Computed values

When unstrained ZnSe (zincblende, F-43m) is measured, the highest zone-centre phonon is 207 cm⁻¹ (Raman scattering). According to PBEsol, ZnSe (fixed ZnS cell) (remark: without LO-TO splitting) has a highest zone-center phonon frequency of 267 cm⁻¹. At the PBE level, V2Tl4O7 (No. 164) (uniaxially strained by +1% along [1-100]) shows a computed band gap of 2.58 eV. Measurements on Cu5Y (P6/mmm) find a volume of 14.81 Å³/atom (diffraction). At the PBEsol level, CaCu5-type Cu5Y (No. 191) shows a volume of 14.3 Å³ per atom. According to LDA, NbP (Fm-3m) has a formation energy of -0.71 eV per atom. In experiments on unstrained Ti5Ge3 (Mn5Si3 type (D8_8), P63/mcm), a = 7.552, c = 5.234 Å (X-ray diffraction). At the PBEsol level, Ti5Ge3 (No. 193) (ε_biax = -3% in the (11-20) plane) shows a lattice constant a of 7.374 Å, a lattice constant c of 4.993 Å, a density of 6.303 g/cm³, a mean distance to the nearest neighbour of 2.527 Å, a shortest distance from Ge to its first shell of neighbours of 2.514 Å and a longest distance from Ge to its first shell of neighbours of 3.043 Å. According to LDA, a 2D slab of AlBP2 has an ionization potential of 5.35 eV. According to LDA, AlTlTe2 (No. 140) (remark: doubtful: the gap is so narrow that the bands may be inverted) has a hole mass (harmonic mean over directions) of 0.320 m_e. According to PBE, ordered Mg0.25Hg0.25Zn0.5S (No. 156) (+2.4% biaxial strain in (0001), no Poisson relaxation) has an energy relative to the unstrained cell of 9.723 meV/atom and a mean in-plane stress, positive in tension of 2.886 GPa. At the rev-vdW-DF2 level, Ge2Sc2Se5 (No. 164) (fixed Ge2Ga2Se5 cell) shows a computed smallest direct gap of 0.747 eV. According to r2SCAN, ordered In0.5Sc0.25Al0.25N (No. 8) (uniaxially strained by -2% along [100]) has a computed smallest direct gap of 1.853 eV. When Ga2O3 (β, C2/m) is measured, the smallest direct gap is 4.9 eV (ARPES). According to vdW-DF-C09, Ga2O3 (P3121) has a computed smallest direct gap of 1.370 eV. At the PBE level, a sheet of WMoO6 (remark: doubtful) shows an ionization potential of 8.61 eV.